At the HSE06 level, SrMnSO₆ in P312, No. 149 shows a maximum local spin moment of 2.723 Bohr magnetons.
Measurements on K2SnCl6 (Fm-3m) find a volume of 27.45 Å³/atom (diffraction). According to WC, cubic K2SnCl6 in Fm-3m has a mean atomic volume of 26.7 Å³ per atom.
According to PBEsol, FeRu₄In₅ in P4/mmm, No. 123 (at 7.5 GPa) has a ΔV/V of -4.009 %.
In experiments on SrBi2O6 (P-31m) at ambient pressure, the volume is 15.77 Å³/atom (diffraction). According to PET-OMAD-S (machine-learned potential), SrBi₂O₆ in P3̄1m, No. 162 (at 2.5 GPa) has a mean atomic volume of 15.4 Å³ per atom.
According to r2SCAN, Cu₆TaVTe₈ in P4̄m2, No. 115 has a hole effective mass (harmonic mean over directions) of 0.429 mₑ.
At the HSE06 level, Cu₉In₂Ge in P4/mmm, No. 123 shows a mean atomic volume of 13.8 Å³ per atom.
According to PET-OMat-S (machine-learned potential), Sc₂In₃Al₂N₇ in I4mm, No. 107 has a softest optical mode frequency at q = 0 (negative if unstable) of -220.0 cm⁻¹.
According to optPBE-vdW, HfZrSeS5 in Pm has an enthalpy of formation of -1.35 eV per atom.
At the TASK level, HgCd₂SSe₂ in Cm, No. 8 shows a calculated Eg^dir of 1.320 eV.
According to HSE06, In₄GaAsSb₄ in Imm2, No. 44 (-0.8% (001) biaxial strain) has a calculated band-gap energy of 0.20 eV.
Experiment gives CBrN (Pmmn) a formation enthalpy of 33.58 kcal/mol (298 K). According to LDA, CBrN in R3m, No. 160 has an enthalpy of formation of 0.38 eV per atom.
According to PET-OMat-S (machine-learned potential), TiZr3Pt4 in Pmmm has a mean atomic volume of 18.3 Å³ per atom.
According to SevenNet-l3i5 (machine-learned potential), CdGeTeO₆ in P312, No. 149 has a softest optical mode frequency at q = 0 (negative if unstable) of 111.3 cm⁻¹.
At the r2SCAN+rVV10 level, Cs₂MnF₄ in I4/mmm, No. 139 (remark: not the ground state) shows a mean atomic volume of 19.2 Å³ per atom.
Experimentally, BaZrN2 (P4/nmm) has a band gap of 1.97 eV (polycrystal, optical absorption edge). According to OFR2, BaZrN₂ in I4̄2d, No. 122 has a calculated band-gap energy of 2.36 eV.
According to HSE06, double perovskite Ba₂YSbO₆ has a threshold energy for strong absorption (10 per micrometer) of 6.880 eV, a reflectance at 589 nm of 9.718 %, a refractive index at 589 nm of 1.906, an absorption index k at 589 nm of 0.000, a refractive index at 193 nm of 2.405 and an absorption index k at 193 nm of 0.059.
At the PET-OMat-S+D3(BJ) (machine-learned potential) level, NaCl in R3m, No. 160 (-1.5% (112̄0) biaxial strain) shows a half-trace of the in-plane stress tensor (compression negative) of 0.031 GPa.
At the HSE06 level, InMnGaF₆ in P312, No. 149 shows a calculated band-gap energy of 4.06 eV.
According to AM05, YAu2Sn2 in P4/nmm (on the lattice of YCu2Sn2) has a DOS within ~0.2 eV of EF of 0.337 states/eV per atom.
At the OFR2 level, ScSbS2 in C2/c shows a DOS within ~0.2 eV of EF of 0.154 states/eV per atom.
At the HSE06+D3(BJ) level, 1T-SiTe₂ (ε = +2.4% along [11̄00], all other strain components zero) shows a calculated band-gap energy of 0.00 eV.
According to HSE06, AgNi3Al4 in P4/mmm has a softest optical mode frequency at q = 0 (negative if unstable) of 102.7 cm⁻¹.
At the LDA level, Cd₃Al₂O₆ in R3m, No. 160 (at the lattice parameters of Mg₃Al₂O₆) shows a calculated band-gap energy of 0.40 eV.
At the PBEsol+SOC level, Ca3CdNb2O9 in P-3m1 (on the lattice of Ca3FeNb2O9) shows a calculated band-gap energy of 2.30 eV.
At the PBEsol level, VPd3 in P63/mmc shows a softest optical mode frequency at q = 0 (negative if unstable) of 68.67 cm⁻¹.
According to PBEsol+SOC, TiVPtS₆ in Cm, No. 8 has a maximum local spin moment of 0.965 Bohr magnetons and a maximum on-site orbital magnetic moment (absolute value) of 0.026 Bohr magnetons.
At the r2SCAN level, Cs₂HAuBr₆ in I4/mmm, No. 139 shows an electron band mass of 1.00 mₑ.
At the HSE06+D3(BJ) level, C20H20AsF6O4S12 in P-1 (at 1 GPa) shows a calculated band-gap energy of 0.00 eV.
According to HSE06, SrTiV2O8 in P-3m1 (+3.6% biaxial strain in the (11-20) plane, other dimensions held) has a mean nearest-neighbour (NN) spacing of 1.802 Å, a shortest center-to-vertex distance in the V coordination polyhedron of 1.625 Å and a maximum first-shell bond length around vanadium of 1.749 Å.
According to r2SCAN, BaMgCu in P4/nmm, No. 129 (at the lattice parameters of BaMgAu) has a calculated band-gap energy of 0.00 eV.
According to sX-LDA, V₂MoSe₆ in P6̄m2, No. 187 has a maximum local spin moment of 1.929 Bohr magnetons.
According to HSE06, In₂SnC in P6₃/mmc, No. 194 has a DOS within ~0.2 eV of EF of 0.208 states/eV per atom.